First-principles data

When AcPuN2Br (space group P21/m) is calculated with r2SCAN meta-GGA, the formation enthalpy is -1.7 eV/atom.
We ran r2SCAN meta-GGA on Ta$_3$O$_8$ (space group Pmma) and found that its atomic volume is 13 Å³ per atom. Experiment gives it a volume of 13.02 Å³/atom (diffraction).
We ran r2SCAN meta-GGA on Pd$_8$SnGe$_2$ (space group C2/m) and found that its optical reflectivity R at 450 nm is 51 %, its optical reflectivity R at 550 nm is 55 %, its optical reflectivity R at 633 nm is 58 % and its optical reflectivity R at 650 nm is 59 %.
We ran r2SCAN meta-GGA on BaAuZnSn$_2$ (space group I$\bar{4}$m2) and found that its principal component of the electric field gradient at the barium site is 0.75 ×10²¹ V/m², its asymmetry parameter of the electric field gradient at Ba is 0.00, its magnitude of the Ba quadrupole coupling constant is 4.27 MHz, its highest zero-field quadrupole resonance frequency of the Ba nuclei is 2.13 MHz, its principal component of the electric field gradient at the zinc site is -2.82 ×10²¹ V/m² and its asymmetry parameter of the electric field gradient at Zn is 0.00.
When Nb$_2$Pd (space group P4/nmm) is calculated with r2SCAN meta-GGA, the atomic volume is 17 Å³ per atom.
When La$_3$Ag$_2$ (space group I4/mmm) is calculated with r2SCAN meta-GGA, the NN La–Ag separation is 3.27 Å.
When Sr$_2$ZnNpS$_5$ (space group Cmc2$_1$) is calculated with r2SCAN meta-GGA, the net magnetization is 0.0 μ_B/atom.
When La$_3$BiAs (space group Pnma) is calculated with r2SCAN+rVV10, the average Bader volume of La is 27.5 Å^3, the average Bader volume of Bi is 45.2 Å^3 and the average Bader volume of As is 33.6 Å^3.